First-principles data

Crystal; Space group; System; Functional; Remark; Result; experimental value
Al2GaAs3; P3m1, No. 156; -1% biaxial strain in the (10-10) plane; hybrid DFT (HSE06); -; calculated band-gap energy 2.0 eV; -
Ba3SrSi2S8; C2; -; DFT (r2SCAN); without LO-TO splitting; highest phonon wavenumber at q = 0 (without LO–TO splitting) 529 cm-1; -
Pb2CuO4; I4/mmm; -; MACE-MPA-0 (machine-learned potential); without LO-TO splitting; highest phonon wavenumber at q = 0 (without LO–TO splitting) 487 cm-1; -
SrCd2Sn2; I4/mmm; -; PBEsol+D3; doubtful: it includes the strain energy of another functional's geometry; formation energy -0.4 eV per atom; -
Al4IrRh3; P4/mmm, No. 123; -; LAK; -; D(E) averaged from about 0.2 eV below to about 0.2 eV above EF 0.257 states/eV per atom; -
Al2ZnO4; Cmcm, No. 63; -; hybrid DFT (HSE06); -; "a 2.778 angstrom; cell length b 9.181 angstrom; unit-cell edge length c 9.469 angstrom; density ρ 5.043 g/cm³; mean nearest-neighbour (NN) spacing 1.904 angstrom"; Al2ZnO4 (gahnite, Fd-3m): density 4.55 g/cm³ (given as specific gravity)
W2VTiN4; Amm2, No. 38; -; r2SCAN+SOC; -; D(E) averaged from about 0.2 eV below to about 0.2 eV above EF 0.288 states/eV per atom; -
IrW3O8; Immm; -; DFT (PBEsol); -; mean atomic volume 11 Å³ per atom; -
BSi2As; I-42d, No. 122; +0.5% biaxial strain in the (100) plane; DFT (PBEsol); -; lowest ω_opt(Γ) (< 0 if imaginary) 144.1 cm-1; -
Zr3Te2Se; R32, No. 155; -; r2SCAN+rVV10; -; alloy formation enthalpy from the P-6m2 parent compounds ZrTe and ZrSe 44.76 meV per atom; -
YRbS2; P63/mmc, No. 194; +2.25% biaxial strain in the (10-10) plane; r2SCAN-L; -; "strain energy per atom 7.158 meV per atom; mean in-plane normal stress in the tension-positive convention 1.992 GPa"; -
LuOH; R-3m, No. 166; -; DFT (PBEsol); -; bulk modulus B 126 GPa; -
BaSbO3; R-3, No. 148; -; GW (G0W0 from r2SCAN); -; calculated band-gap energy 1.7 eV; BaSbO3 (breathing-distorted cubic perovskite, Fm-3m): smallest direct gap 2.54 eV (powder, 300 K, diffuse reflectance spectroscopy)
CaLiAs; P-6m2, No. 187; -; PET-MAD-S 1.6 (machine-learned potential); -; mean atomic volume 21 Å³ per atom; -
AlFe3; Fm-3m, No. 225; +2.4% biaxial strain in the (111) plane; MEAM (force field); without LO-TO splitting; highest phonon wavenumber at q = 0 (without LO–TO splitting) 350 cm-1; -
W3Ta2Ti; P4/mmm, No. 123; -; r2SCAN+SOC; -; D(E) averaged from about 0.2 eV below to about 0.2 eV above EF 1.048 states/eV per atom; -
wurtzite-derived Zn2SbN3; -; -; DFT (r2SCAN); doubtful; "average high-frequency dielectric constant 7.391; polarization-averaged long-wavelength refractive index 2.719"; -
MgPt7; Fm-3m, No. 225; -; DFT (PBEsol); -; "lowest ω_opt(Γ) (< 0 if imaginary) 89.76 cm-1; electron-phonon coupling parameter 0.382; conduction-electron mean free path at 300 K 6.874 nm"; -
Ga3BP4; Pmm2, No. 25; -; HISS+SOC; -; calculated smallest valence-to-conduction band gap at the same k-point 1.883 eV; -
AlWNb2C2; P63mc, No. 186; -; hybrid DFT (HSE06); -; D(E) averaged from about 0.4 eV below to about 0.4 eV above EF 0.336 states/eV per atom; -
ZnCu2SiS2Te2; C2, No. 5; +1.5% biaxial strain in the (001) plane; DFT (PBEsol); -; lowest ω_opt(Γ) (< 0 if imaginary) 65.43 cm-1; -
CaAgSeI; R-3m; on the lattice of CaAgTeI; DSH; -; calculated band-gap energy 3.4 eV; -
CuSrH4; I4/mcm, No. 140; -; hybrid DFT (HSE06); -; mean atomic volume 12 Å³ per atom; -
Fe3Mo; I4/mmm, No. 139; -; DFT (PBEsol); doubtful; lowest ω_opt(Γ) (< 0 if imaginary) 183.4 cm-1; -
FeLiI4; I-4, No. 82; -; HISS; not the ground state; bulk modulus B 4 GPa; -
CuFeBa4O6; C2/m, No. 12; -; sX-LDA; doubtful; magnetic moment 0.3 μB/atom; -
Cu2NaKSe2; P-3m1, No. 164; -; DFT (r2SCAN); -; mean atomic volume 22 Å³ per atom; -
GaPtYSc; Amm2, No. 38; -; DFT (r2SCAN); -; "density ρ 7.860 g/cm³; mean nearest-neighbour (NN) spacing 2.803 angstrom; a 4.327 angstrom; cell length b 3.617 angstrom; unit-cell edge length c 10.76 angstrom; ⟨d⟩ from the Sc site to its 7 NNs 2.914 angstrom"; -
MgHgZnS3; Imm2; -; PET-OMAD-S (machine-learned potential); -; lowest ω_opt(Γ) (< 0 if imaginary) 35.97 cm-1; -
KNa4H5; R-3m, No. 166; -; r2SCAN+SOC; doubtful; average electron effective mass 0.57 m0; -
ZnNiBaCl6; P312, No. 149; -; DFT (PBEsol); -; bulk modulus B 39 GPa; -
MgKRbH4; I4mm, No. 107; at 10 GPa; PBEsol+D4; -; "lowest ω_opt(Γ) (< 0 if imaginary) 115.8 cm-1; average high-frequency dielectric constant 3.635; polarization-averaged long-wavelength refractive index 1.907; extraordinary minus ordinary refractive index -0.022"; -